CHGNet 0.3.0 (machine-learned potential) run on trigonal CoZnOTe (P3m1, trigonal) finished: bulk modulus = 41 GPa
Stillinger-Weber (force field) run on trigonal CdHgZn2Se4 (P3m1, trigonal) finished: bulk modulus = 60 GPa
SevenNet-0 (machine-learned potential) run on orthorhombic SnPb2SeTe2 (Imm2, orthorhombic) finished: bulk modulus = 34 GPa
PET-OMat-S (machine-learned potential) run on trigonal CoCu5Sn6 (P-3m1, trigonal) finished: bulk modulus = 76 GPa
PET-OMat-S (machine-learned potential) run on cubic NbHg6 (Fm-3m, cubic) finished: bulk modulus = 52 GPa
DFT-PBEsol run on orthorhombic CsLiO (Cmcm, orthorhombic) finished: bulk modulus = 22 GPa
PET-MAD-S 1.6 (machine-learned potential) run on tetragonal Li2BaSrBr6 (P4/mmm, tetragonal) finished: bulk modulus = 32 GPa
EAM (force field) run on C15 ZrFe2 (Fd-3m, cubic) finished: bulk modulus = 209 GPa [experiment: bulk modulus 148.2 GPa (C15 Laves, polycrystal, corrected for porosity, ultrasonic pulse-echo)]
LAK run on fcc Ir (Fm-3m) finished: bulk modulus = 323 GPa [experiment: bulk modulus 365.79 GPa (298 K)]
DFT-PBEsol run on auricupride (Cu3Au) finished: bulk modulus = 171 GPa [experiment: bulk modulus 152 GPa]
SevenNet-0 (machine-learned potential) run on monoclinic Pt2Ni2GeSi3 (Pm, monoclinic) finished: bulk modulus = 165 GPa
PET-OMat-S (machine-learned potential) run on monoclinic Hf2ZrCN2 (C2/m, monoclinic), atomic ordering with C2/m symmetry finished: bulk modulus = 238 GPa
DFT-PBEsol run on rhombohedral Mg2HfSiO6 (R3, rhombohedral) finished: bulk modulus = 162 GPa
PET-OMat-S (machine-learned potential) run on rhombohedral InGaNSb (R3m, rhombohedral) finished: bulk modulus = 60 GPa
PET-OMat-S (machine-learned potential) run on orthorhombic HfZr3O8 (Immm, orthorhombic) finished: bulk modulus = 199 GPa
SevenNet-0 (machine-learned potential) run on trigonal HgZn3O4 (P3m1, trigonal) finished: bulk modulus = 114 GPa
DFT-PBEsol run on rhombohedral CsGeCl3 (R3m), on the lattice of CsGeBr3 finished: bulk modulus = 5 GPa
RPBE run on cubic HfNbCl6 (Fm-3m, cubic) finished: bulk modulus = 52 GPa
PET-OMat-S (machine-learned potential) run on tetragonal MnFeP (P4/nmm, tetragonal) finished: bulk modulus = 157 GPa
MACE-MPA-0 (machine-learned potential) run on tetragonal V2HF (P-4m2, tetragonal) (remark: doubtful: it relaxed to a cell whose proportions differ from the given one's by over 8%) finished: bulk modulus = 104 GPa
SevenNet-l3i5 (machine-learned potential) run on Cu2GaAlO4 (C2/m) finished: bulk modulus = 159 GPa
DFT-PBE run on orthorhombic Ta2AsP (Imm2, orthorhombic) finished: bulk modulus = 189 GPa
DFT-PBE run on α-chromium metal finished: bulk modulus = 260 GPa [experiment: bulk modulus 160.1 GPa (293 K)]
DFT-PBEsol run on monoclinic MgSc2GeO6 (P21/c, monoclinic) finished: bulk modulus = 177 GPa
MACE-MPA-0 (machine-learned potential) run on GaAlSb2 (Ima2) finished: bulk modulus = 52 GPa
DFT (LDA) run on CsCl-type nickel monoaluminide finished: bulk modulus = 181 GPa [experiment: bulk modulus 158 GPa]
DFT (r2SCAN) run on cubic AuGaAl (F-43m, cubic) finished: bulk modulus = 111 GPa
DFT-PBE run on trigonal MgZnO2 (P3m1, trigonal) finished: bulk modulus = 122 GPa
MACE-MPA-0 (machine-learned potential) run on BaPbHf2O6 (Pmm2) finished: bulk modulus = 153 GPa
MACE-MPA-0+D3(BJ) (machine-learned potential) run on trigonal Al5GaN6 (P3m1, trigonal) finished: bulk modulus = 182 GPa
PET-OMat-S (machine-learned potential) run on rhombohedral ZrSSe (R3m, rhombohedral) finished: bulk modulus = 40 GPa
GFN1-xTB (tight binding) run on SnSi3CGe3 (R3m) finished: bulk modulus = 91 GPa